Computed values

Formula, Symmetry, System, Functional, Remark, Result, experiment
cubic Mg-Hf-Pt-Zn compound MgHfPtZn, "F-43m, no. 216", -, DFT (PBEsol), -, enthalpy of formation -0.63 eV per atom, -
tetragonal Fe-Ga compound FeGa3, "P42/mnm, no. 136", "substitutional Mg impurity at the Ga site (3-fold site), site fraction 1/24", DFT (PBEsol), -, total spin moment per cell 1 μB; largest atomic spin magnetic moment 0.506 μB, -
orthorhombic zirconium niobium iron phosphide ZrNbFe2P2, "Pmn21, no. 31", -, DFT (PBEsol), -, V/N 13.0 Å^3/atom, -
tetragonal Ga4NP2As, "P-4m2, no. 115", "neutral antisite Ga on the As sublattice, supercell of 32 atoms", r2SCAN meta-GGA, "doubtful: the moment doesn't fit the electron count, so bands are partly filled on this k-mesh", total spin moment per cell 0.667 μB; largest atomic spin magnetic moment 0.093 μB, -
orthorhombic Nb-W-Rh-Al compound Nb2WRh3Al6, "Cmmm, no. 65", -, revTPSS, doubtful: it includes the strain energy of another functional's geometry, enthalpy of formation -0.60 eV per atom, -
BaLa2MnS5, I4/mcm, -, PBEsol+SOC, not the ground state, largest atomic spin magnetic moment 3.889 μB; largest single-atom μ_orb (magnitude) 0.007 μB, "ordered moment = 4.21 μB (for Mn, 7 K, powder neutron diffraction)"
rhombohedral gallium aluminum phosphide GaAl6P7, "R3, no. 146", "substitutional Cd impurity at the Al site (site 2 of 2), site fraction 1/12", r2SCAN meta-GGA, -, a-axis length 10.26 Å; cell length c 9.561 Å; average of the 4 shortest interatomic distances from the doping site 2.529 Å; relative change in volume per atom 1.494 %, -
cubic CsRbNaYCl6, "F-43m, no. 216", -, WC, doubtful: it includes the strain energy of another functional's geometry, formation energy referenced to the Fm-3m phases of Cs2NaYCl6 and Rb2NaYCl6 0.218 meV/atom, -
monoclinic Li3SbO4, "P2/c, no. 13", -, HSE06 hybrid DFT, -, average nearest-neighbor distance around Sb (CN = 4) 1.968 Å, -
Hf-In compound HfIn2, -, "(001)-oriented film, roughly 13 Å in thickness, outermost In sites occupied by Ga", N12, -, N(E) within ~0.2 eV of E_F 0.434 states/eV per atom, -
CdAt3, C2, "Te substituting for At (site 1 of 4), 1 in 24", HISS, doubtful, theoretical width of the largest electronic gap close to E_F 1.554 eV, -
Zr5Si3, P-31m, "Al substituting for Si, 1 in 18", r²SCAN+SOC, doubtful: it includes the strain energy of another functional's geometry, substitution energy 1.22 eV, -
monoclinic ordered In0.6Ga0.4As, "C2, no. 5", "(100) face, film 4.7 angstroms in thickness", r2SCAN meta-GGA, -, nearest-neighbor distance averaged over all atoms 2.539 Å; separation of the film's two opposite outermost atomic planes 3.529 Å; minimum atomic pair distance r_min 2.367 Å, -
orthorhombic MgGeN2, -, "substitutional Ta impurity at the Ge site, site fraction 1/8", r2SCAN meta-GGA, -, total spin moment per cell 0.925 μB; largest atomic spin magnetic moment 0.533 μB, -
monoclinic ordered Pb2CdTe0.5S0.5Se2, "C2, no. 5", -, WC, -, V/N 27.1 Å^3/atom, -
ScHfSn, -, "(100) film, about 8 Å thick ({110} on the underlying tetragonal axes)", HSE12, -, N(E) within ~0.2 eV of E_F 0.659 states/eV per atom, -